First-principles data

crystal, space group, functional, result, measured
SbCl3F6, P21/c, r2SCAN+D4, V/N 18.7 Å3/atom, "SbCl3F6 (Cmce): volume = 18.11 Å³/atom (130 K, diffraction)"
HgCdAl4O8 (mercury cadmium aluminum oxide), F-43m, r2SCAN, bulk modulus 193 GPa, -
VReB2 (vanadium rhenium boride), Amm2, PBE, G 202 GPa; Young's modulus 502 GPa, -
iron(III) vanadate, I41md, r2SCAN+rVV10, V/N 9.9 Å3/atom, FeVO4 (Cmcm): volume = 11.86 Å³/atom (diffraction)